crystal, symmetry, system, experiment, method, remark, result
ordered In0.75Al0.25N, "P3m1, trigonal", "point defect Zn(Al), 1 in 4", -, HSE06, doubtful, total spin moment per cell 0.000 Bohr magnetons; maximum site-projected spin moment 0.000 Bohr magnetons
LiMgH3, "R3c, rhombohedral", -, -, HSE06, -, calculated widest gap in the density of states around EF 5.152 eV; calculated energy separation between the highest filled and lowest empty states 5.152 eV
Al4As3P, P-43m, "neutral H interstitial, 32-atom cell, from the pure elements", -, TPSS, doubtful: it includes the strain energy of another functional's geometry, formation enthalpy 2.11 eV
α-SnSe, Pnma, "sheet, 2 layers", "SnSe (orthorhombic (GeS-type, Pnma)): ionisation energy 4.92 eV ((100) face, XPS secondary cut-off)", PBE, -, ionization energy 4.37 eV
cubic CsPbBr3, Pm-3m, -, -, r2SCAN+D3(BJ), doubtful: it includes the strain energy of another functional's geometry, formation enthalpy -1.63 eV/atom
ScAlN2, Cm, "(010) surface, 5.1 Å film", -, r²SCAN, -, ionization energy 4.50 eV
HfZr5N6(100) surface, "C2/m, monoclinic", 20.7 Å film, -, PBE, -, ⟨dNN⟩ 2.256 Å; height difference between the highest and lowest nuclei in the film 18.52 Å; shortest interatomic distance 2.168 Å
SrCuFeO3, "Amm2, orthorhombic", -, -, rigid-ion Morse (force field), doubtful: it relaxed to a cell whose proportions differ from the given one's by over 8%, V/N 12.6 Å3/atom
wurtzite GaN, P63mc, "Al substituting for Ga, 1 in 18", -, PET-OMat-S (machine-learned potential), -, substitution energy -1.86 eV
ordered Si0.5Ge0.5, "P-6m2, hexagonal", "point defect Sb(Si) (next to 4 Si), 1 in 16", -, PET-OMat-S (machine-learned potential), -, substitution energy 0.76 eV
HfPtS4, "C2/m, monoclinic", "freestanding sheet, 1 layer", -, PBE+D3(BJ), -, conduction band minimum below the vacuum level 5.18 eV
sodium acid fluoride, "R-3m, rhombohedral", "point defect Pt(Na), 1 in 8", -, PBEsol, -, total spin moment per cell 1 Bohr magnetons; maximum site-projected spin moment 0.710 Bohr magnetons
Sr2TiRuO6, P4/mmm, -, -, PBEsol, -, density of states within about 0.4 eV of the Fermi energy 0.356 states/eV per atom; spin polarisation near the Fermi level -1.33 %; maximum site-projected spin moment 0.098 Bohr magnetons
wurtzite aluminium nitride(11-20) surface, "P63mc, hexagonal", 6.3 Å film, -, PET-OMat-S+D3(BJ) (machine-learned potential), -, surface energy σ 2.69 J m⁻²
EuZn2Ge2, "P4/nmm, tetragonal", -, "a = 4.309, c = 10.793 Å (single crystal, single-crystal X-ray diffraction)", PBE, -, a 4.346 Å; cell length c 10.61 Å
Ta3Al5, "P4/mmm, tetragonal", "point defect v(Ta)^{0} (site 3 of 3), 32-atom cell, Al-rich", -, MACE-MPA-0 (machine-learned potential), -, formation enthalpy 0.40 eV
ordered ZrNCl0.5Br0.5, -, "substitutional vanadium impurity at the Zr site (site 1 of 2) in a sheet, 1 in 8", -, HSEsol, doubtful, conduction band minimum below the vacuum level 4.68 eV
Pt2GeSi, Pmc21, "(010) surface, 12.0 Å film", -, PBEsol, -, density of states within about 0.2 eV of the Fermi energy 0.452 states/eV per atom
Co4Sb3AsS4, "R3, rhombohedral", -, -, MS2, doubtful: it includes the strain energy of another functional's geometry, mixing enthalpy with respect to P213 CoSbS and P213 CoAsS 19.05 meV per atom
SnPtSSe3, Pm, -, -, rev-vdW-DF2, -, formation enthalpy -0.41 eV/atom
rutile TiO2, P42/mnm, -, "a = 4.593, c = 2.961 Å (rutile), density 4.23 g/cm³ (rutile, from specific gravity)", PBEsol, -, a 4.594 Å; cell length c 2.940 Å; crystallographic density Dx 4.274 g cm⁻³; ⟨dNN⟩ 1.943 Å; shortest interatomic distance 1.943 Å
Mo4S5SeTe2, Cm, "sheet, 2 layers", -, rev-vdW-DF2, doubtful, conduction band minimum below the vacuum level 3.89 eV
ordered W0.4Mo0.6(100) surface, "C2/m, monoclinic", 6.4 Å film, -, EAM (force field), -, surface energy σ 2.54 J m⁻²
epsilon-InSe, P-6m2, "sheet, 2 layers", "InSe (P-6m2): optical gap 1.9 eV (film, 2 layers, 300 K, photoluminescence)", HSE06@PBE, -, calculated Eg (direct) 1.742 eV
NbWIr2O8, Cmmm, "neutral O vacancy (next to 2 Ir and 1 Nb), 24-atom cell, from the pure elements", -, r²SCAN, doubtful: it includes the strain energy of another functional's geometry, formation enthalpy 3.67 eV
MgZn2O3, "Cm, monoclinic", -, -, PBE, -, formation enthalpy -1.85 eV/atom
HfZrSnS6, -, sheet, -, PET-MAD-S 1.6+D3(BJ) (machine-learned potential), -, average in-plane Young's modulus of the sheet 68.44 N/m
W2MoSi6, C2/m, "(001) surface, 4.5 Å film", -, MACE-MPA-0 (machine-learned potential), -, surface energy σ 2.34 J m⁻²
In2PN, "P3m1, trigonal", "point defect Ga(In) (next to 3 N and 1 P), 1 in 18", -, PBE, -, a 3.857 Å; cell length c 6.429 Å; average nearest-neighbor distance at the 4-coordinate dopant site 2.206 Å; volumetric strain based on volume per atom -1.346 %
tungsten(IV) sulfide, "P63/mmc, hexagonal", -, "smallest direct gap 2.0 eV (300 K, A exciton transition energy, exciton binding not added)", GLLB-SC, -, calculated Eg (direct) 2.179 eV
ordered PbSe0.25S0.75, "Pm-3m, cubic", "point defect v(Se)^{0}, 32-atom cell, from the pure elements", -, PBE, doubtful, formation enthalpy 2.15 eV
Hf2ZrS6, "C2/m, monoclinic", -, -, PBE0@PBE, -, calculated band gap 2.31 eV